r2SCAN meta-GGA predicts that Ge3Si5 in Cm has a calculated band gap of 0.4 eV.
BLYP gives monoclinic Na4RuPtSb4 in C2/m, #12 (uniaxial strain ∥ [010]: +1.5%) a calculated band gap of 0.0 eV.
DFT (PBEsol) gives WB4 in Immm (-1.5% biaxial strain in the (001) plane) a calculated band gap of 0.0 eV.
r2SCAN meta-GGA gives rhombohedral YSc2In2N5 in R-3m, #166 a calculated band gap of 1.7 eV.
PBEsol+D3(BJ) predicts that rhombohedral MgZnO2 in R-3m, #166 (-3% [0001] uniaxial strain, lateral dimensions fixed) has a calculated band gap of 3.0 eV. In experiments on Mg0.5Zn0.5O (alloy), the band gap is 4.5 eV (film).
HSE06 hybrid DFT gives hexagonal AlN in P63/mmc, #194 a calculated band gap of 2.9 eV. Experimentally, AlN (2H, P63mc) has a band gap of 6.2 eV (direct).
DFT-LDA predicts that RuFe6 in C2/m (+1.5% uniaxial strain along [010]) has a calculated band gap of 0.0 eV.
DFT-LDA predicts that trigonal Hf4S5SeTe2 in P3m1, #156 (under 2 GPa) has a calculated band gap of 0.0 eV.
r2SCAN meta-GGA predicts that CdI2-type MnI2 (under 6 GPa) (remark: not the ground state) has a calculated band gap of 1.3 eV. When MnI2 (P-3m1) is measured, the band gap is 4.4 eV (film, 1 layer, scanning tunnelling microscopy and spectroscopy).
vdW-DF-C09 predicts that orthorhombic Sn2SSe in Pmn21, #31 (uniaxial strain ∥ [001]: +0.5%) has a calculated band gap of 0.6 eV.
rev-vdW-DF2 predicts that trigonal Pd4Au3Ag2Sn3 in P-3m1, #164 (+2.4% (11-20) biaxial strain, out-of-plane dimension fixed) has a calculated band gap of 0.0 eV.
AM05 predicts that PbCdSSe in R3m (+3% biaxial strain in the (11-20) plane) has a calculated band gap of 0.5 eV.
PBE0@PBE predicts that rhombohedral Ba2LaTaO6 in R-3, #148 has a calculated band gap of 6.2 eV.
optB86b-vdW gives L12 Pt3Fe (remark: not the ground state) a calculated band gap of 0.0 eV.
WC predicts that hexagonal TiNbB4 in P6/mmm, #191 has a calculated band gap of 0.0 eV.
GW (G0W0@PBE) predicts that tetragonal CdZnTe2 in P-4m2, #115 has a calculated band gap of 1.4 eV.
DFT-LDA predicts that SrFeO2 in P4/mmm has a calculated band gap of 0.0 eV.
DFT (PBEsol) predicts that orthorhombic CsLiTa2O6 in Pmm2, #25 has a calculated band gap of 2.8 eV.
HSE06 hybrid DFT predicts that an ultrathin sheet of SbCl3 has a calculated band gap of 3.7 eV.
DFT-LDA gives monoclinic ScAlN2 in C2/m, #12 a calculated band gap of 0.7 eV.
HSE06 hybrid DFT predicts that tetragonal ZrSiTe in P4/nmm, #129 (+0.5% isotropic strain within the (100) plane) has a calculated band gap of 0.0 eV.
GW (G0W0@PBE) predicts that orthorhombic GePN3 in Amm2, #38 has a calculated band gap of 2.0 eV.
r²SCAN0 gives hexagonal AlBN2 in P-6m2, #187 a calculated band gap of 4.7 eV.
HSE06 hybrid DFT gives hexagonal GaNbC2 in P63mc, #186 a calculated band gap of 0.7 eV.